First-principles data

Fe6Co4PtNi (P4mm) by BLYP => average DOS within approximately ±0.4 eV of the Fermi level 0.954 states/eV per atom, spin polarization near the Fermi level -70.22 %, largest on-site spin moment 2.946 μ_B
GaAlSb2 (C222, no. 21) by DFT-r2SCAN => average DOS within approximately ±0.4 eV of the Fermi level 0.345 states/eV per atom
La3Al2Ge4 (C2/m) by DFT-PBEsol => average DOS within approximately ±0.4 eV of the Fermi level 0.487 states/eV per atom
SrLa2AlO (P4/mmm, no. 123), point defect V_O^0, supercell of 30 atoms by WC => average DOS within approximately ±0.4 eV of the Fermi level 0.706 states/eV per atom
Ta4N5 (I4/m, no. 87), point defect C_N (4-fold site), site fraction 1/20 by DFT-PBEsol => average DOS within approximately ±0.4 eV of the Fermi level 0.192 states/eV per atom
Ba3Pt4Zn7 (P-1), neutral Zn interstitial, 28-atom cell by BEEF-vdW => average DOS within approximately ±0.4 eV of the Fermi level 0.442 states/eV per atom
Pt2CuIn4 (R-3m), Pd substituting for Pt, 1 in 8 by optB88-vdW => average DOS within approximately ±0.4 eV of the Fermi level 0.439 states/eV per atom
L12 Ni3Sn (Pm-3m), Cu substituting for Ni, 1 in 24 by WC => average DOS within approximately ±0.4 eV of the Fermi level 0.693 states/eV per atom
Ca3Ag2Zn (C2/m, no. 12) by rev-vdW-DF2 => average DOS within approximately ±0.4 eV of the Fermi level 0.696 states/eV per atom
La6CO5 (C2/m) by HISS => average DOS within approximately ±0.4 eV of the Fermi level 0.289 states/eV per atom
Sc14HfTi (Amm2, no. 38) by DFT-r2SCAN => average DOS within approximately ±0.4 eV of the Fermi level 1.551 states/eV per atom
Co2ZrGe2 (Fmmm, no. 69) by DFT (LDA) => average DOS within approximately ±0.4 eV of the Fermi level 0.741 states/eV per atom
V2ZnN (R-3m, no. 166), neutral antisite vanadium on the zinc sublattice, supercell of 28 atoms by DFT-r2SCAN => average DOS within approximately ±0.4 eV of the Fermi level 0.594 states/eV per atom
CaCu2As2 (P-3m1), Ge substituting for As, 1 in 18 by r²SCAN+D3(BJ)-ATM => average DOS within approximately ±0.4 eV of the Fermi level 0.596 states/eV per atom
PtAgCuAl9 (P4mm, no. 99), point defect Zn_Al (site 9 of 9), site fraction 1/36 by DFT-PBEsol => average DOS within approximately ±0.4 eV of the Fermi level 0.301 states/eV per atom
TaPd6Te (P4/mmm, no. 123), point defect V_Te^0, supercell of 32 atoms by r²SCAN+SOC => average DOS within approximately ±0.4 eV of the Fermi level 0.465 states/eV per atom
NbMo4 (I4/m, no. 87), point defect Ta_Nb, site fraction 1/5 by DFT-HSE06 => average DOS within approximately ±0.4 eV of the Fermi level 0.417 states/eV per atom
Sc10As3Se3 (P-62m, no. 189), point defect V_Se^0, supercell of 32 atoms by DFT-PBEsol => average DOS within approximately ±0.4 eV of the Fermi level 0.819 states/eV per atom
hexagonal MnFeP by rMS-RPBEl => average DOS within approximately ±0.4 eV of the Fermi level 0.405 states/eV per atom, spin polarization near the Fermi level -30.09 %, largest on-site spin moment 3.092 μ_B; vs lab value: MnFeP (Pnma): ordered moment 2.6 μB (for Mn)
shandite-type Ni3In2Se2, point defect Te_Se, site fraction 1/8 by optB86b-vdW => average DOS within approximately ±0.4 eV of the Fermi level 0.526 states/eV per atom
L12 Ni3Ge by LDA (VWN) => average DOS within approximately ±0.4 eV of the Fermi level 0.687 states/eV per atom
V4C2PS (P-6m2), neutral S-on-C antisite, 32-atom cell by DFT (LDA) => average DOS within approximately ±0.4 eV of the Fermi level 0.657 states/eV per atom
WVS2Se2 (P1, no. 1), point defect Vac_Se^0 (site 2 of 4), supercell of 24 atoms by HSE06+D3(BJ) => average DOS within approximately ±0.4 eV of the Fermi level 0.280 states/eV per atom
MgCrF6 (R-3, no. 148), point defect Fe_Cr, site fraction 1/4 by DFT-PBEsol => average DOS within approximately ±0.4 eV of the Fermi level 0.456 states/eV per atom, spin polarization near the Fermi level 99.70 %, net spin magnetization integrated over the cell 10 μ_B, largest on-site spin moment 3.461 μ_B
Hf5Zr2N2 (C2/m), B substituting for N, 1 in 8 by DFT-PBEsol => average DOS within approximately ±0.4 eV of the Fermi level 0.887 states/eV per atom
Ti3Mo13 (Amm2, no. 38) by r²SCAN+rVV10 => average DOS within approximately ±0.4 eV of the Fermi level 0.600 states/eV per atom
Ni2HfGe2 (I4/mmm), neutral Ge-on-Ni antisite, 25-atom cell by optPBE-vdW => average DOS within approximately ±0.4 eV of the Fermi level 0.415 states/eV per atom
WPt9Cu2 (P4/mmm, no. 123), point defect Ni_Cu, site fraction 1/8 by DFT-PBEsol => average DOS within approximately ±0.4 eV of the Fermi level 0.962 states/eV per atom, spin polarization near the Fermi level -3.80 %
Rh3In3Ga (R-3m) by DFT (LDA) => average DOS within approximately ±0.4 eV of the Fermi level 0.516 states/eV per atom
TaWMoSe6 (Cm, no. 8) by DFT (LDA) => average DOS within approximately ±0.4 eV of the Fermi level 0.379 states/eV per atom
La2YRh4Sb3 (P-4m2), neutral O interstitial, 30-atom cell by SG4 => average DOS within approximately ±0.4 eV of the Fermi level 0.667 states/eV per atom
HfWZn4 (F-43m, no. 216), point defect V_W^0, supercell of 24 atoms by WC (remark: doubtful: the average over energy may be far from the value at the Fermi level itself, and can even change the other way) => average DOS within approximately ±0.4 eV of the Fermi level 0.566 states/eV per atom